Calculated properties

As measured, NbP (I41md) has a C44 of 109 GPa (tetragonal non-centrosymmetric, single crystal, 77 K, ultrasound pulse-echo). At the PBE level, NbP (I4₁md) (remark: doubtful) shows a second-order elastic constant C44 of 92.02 GPa, a Hill-averaged Poisson ratio of 0.271, a longitudinal sound speed in the polycrystalline material of 7.090 km/s, an aggregate shear-wave velocity V_S of 3.974 km/s and a Debye temperature Θ_D from the average sound velocity of 522.4 K.
At the PBE level, Ni2InSb (P21) shows a heat of formation of -0.01 eV/atom.
According to MACE-MPA-0 (machine-learned potential), RbLaCuO₃ (Imm2) has an average volume per atom of 16.0 Å³ per atom.
At the LDA level, Hf₂VN₃ (P2₁/m) (in the ferromagnetic phase) shows a DOS near E_F (about ±0.4 eV) of 0.511 states/eV per atom and a highest spin moment of any atom of 0.001 Bohr magnetons.
At the MACE-MPA-0 (machine-learned potential) level, NiPdRh₄S₈ (F-43m) shows a wavenumber of the lowest-lying optical phonon at the Brillouin zone centre (negative if imaginary) of 78.03 cm-1.
At the SevenNet-l3i5 (machine-learned potential) level, CdHg₄S₅ (R3m) ((0001)-plane biaxial strain: -0.8%) shows a strain energy E_s of 0.851 meV per atom and an average in-plane stress (tensile positive) of -0.636 GPa.
According to PBEsol, BePr3PSe4 (P-43m) (at 1 GPa) has a density of states at the Fermi level of 2.983 states/eV per atom, a spin polarization near E_F of 100 % and a highest spin moment of any atom of 1.939 Bohr magnetons.
At the PBEsol level, W₃Ge₂Si₄ (I4/mmm) (biaxially strained by +2.25% in the (001) plane, cell otherwise fixed) shows an average nearest-neighbour interatomic distance of 2.612 Å, a minimum first-shell distance around Ge of 2.673 Å and a maximum first-shell Ge–neighbour separation r_max of 2.726 Å.
At the LDA level, beta-ZrNCl ((0001)-plane biaxial strain: -4.5%) shows a m_e* of 0.73 m0.
According to r²SCAN, CoAl₂ (P-3m1) (remark: doubtful: it includes the strain energy of another functional's geometry) has a heat of formation of -0.18 eV/atom.
According to rVV10, Pb₂ZnF₆ (I4/mmm) (remark: without LO-TO splitting) has a maximum zone-center phonon frequency (no LO-TO splitting) of 475 cm-1.
According to GW (G₀W₀@LDA), GaAl₂P₃ (P3m1) ((11-20)-plane biaxial strain: -1.5%) has a calculated energy gap of 2.08 eV.
According to PET-OMAD-S (machine-learned potential), In₂Ga₂Al₃As₇ (I-4m2) has a wavenumber of the lowest-lying optical phonon at the Brillouin zone centre (negative if imaginary) of 39.24 cm-1.
When Pt (Fm-3m) at ambient pressure is measured, the volume is 15.08 Å³/atom (diffraction). According to PBEsol, Pt (Fm-3m) (at 8 GPa) has an average volume per atom of 14.6 Å³ per atom.
At the PBE level, Mg₅ZnSe₆ (R3) shows a hole conductivity effective mass (directional harmonic mean) of 0.498 m0.
At the PET-OMat-S (machine-learned potential) level, LaCeB8C4 (I4/mmm) shows a Hill shear modulus of 93.69 GPa, a VRH Young's modulus of 246.1 GPa, a second-order elastic constant C11 of 307.9 GPa, a second-order elastic constant C12 of 227.8 GPa, a second-order elastic constant C13 of 83.86 GPa and a second-order elastic constant C33 of 583.4 GPa.
According to PBE, Zn₄S₃O (P3m1) (biaxially strained by +2% in the (0001) plane, cell otherwise fixed) has a calculated energy gap of 0.92 eV.
According to PBE+D3, GaBNP (P-6m2) has a heat of formation of -0.13 eV/atom.
According to r²SCAN, Na₃SbSeS₃ (R3m) (biaxially strained by -2.25% in the (0001) plane, cell otherwise fixed) has a m_e* of 0.86 m0.
At the LDA level, hcp Ta (P6₃/mmc) shows a wavenumber of the lowest-lying optical phonon at the Brillouin zone centre (negative if imaginary) of -64.78 cm-1.
According to PBE+D3(BJ), LuAlO₃ (R-3c) has an average volume per atom of 10.1 Å³ per atom.
At the r2SCAN+rVV10 level, SnPtS₄ (P-3m1) ((0001)-plane biaxial strain: +2%) shows a strain energy E_s of 9.634 meV per atom and an average in-plane stress (tensile positive) of 3.624 GPa.
At the PBE level, cubic perovskite CsHgCl₃ (uniaxially strained by +1.5% along [110]) shows a wavenumber of the lowest-lying optical phonon at the Brillouin zone centre (negative if imaginary) of 33.40 cm-1.
At the PET-OMat-S (machine-learned potential) level, Pb4S2SeTe (Cmmm) (+2% uniaxial strain along [010]) shows a strain energy E_s of 3.617 meV per atom and a σ_uniaxial (tensile > 0) of 1.872 GPa.
At the PBE level, Li₂PbO₃ (Cmc2₁) shows a m_e* of 0.47 m0.
At the PBE level, PbMg2N2 (P-3m1) shows a ρ of 6.333 g/cm^3, an average nearest-neighbour interatomic distance of 2.277 Å, a length of lattice vector a of 3.621 Å, a unit-cell edge length c of 6.553 Å and a ⟨d_NN⟩ (Pb site, 6-fold coordination) of 2.857 Å.
According to PBEsol, Na₂Au₂TeSe (P4mm) has a heat of formation of -0.40 eV/atom.
According to PBEsol, Hf₂ZrTiN₄ (Cm) ((010)-plane biaxial strain: -1.5%) has a maximum first-shell Hf–neighbour separation r_max of 2.238 Å and a strain along the (010) plane normal of 1.074 %.
At the SevenNet-0 (machine-learned potential) level, LaLuCO (R3m) shows a second-order elastic constant C44 of 28.12 GPa, a Hill-averaged Poisson ratio of 0.354, a longitudinal sound speed in the polycrystalline material of 4.318 km/s, an aggregate shear-wave velocity V_S of 2.050 km/s and a Debye temperature Θ_D from the average sound velocity of 269.4 K.
At the PBE level, an isolated sheet of SnSSe shows an ionization potential of 6.20 eV.
According to GFN1-xTB (tight binding), Bi₆TeSe₅ (P3m1) has a second-order elastic constant C44 of 25.55 GPa.
According to EAM (force field), FeCoPtNi5 (P4/mmm) has a B_0 of 182 GPa.